Calculated properties

Within SevenNet-l3i5 (machine-learned potential), ordered Hf0.5Zr0.5O2 [No. 123] is found to have a volume of 11.1 Å³/atom.

Experimentally, Li3Ga2 (R-3m) has a volume of 15.30 Å³/atom (diffraction). intermetallic Li3Ga2 [No. 166] was studied in PBE, where its volume equals 15.5 Å³/atom.

Experiment gives unstrained TiN (Fm-3m) a volume of 9.49 Å³/atom (diffraction). Within PBEsol, TiN [P63/mmc] (-1% uniaxial strain along [11-20]) is found to have a volume of 9.5 Å³/atom.

Within PBEsol, cubic double perovskite ReCrSr2O6 (-2.4% equibiaxial strain in (111)) (remark: doubtful) is found to have a volume of 11.4 Å³/atom.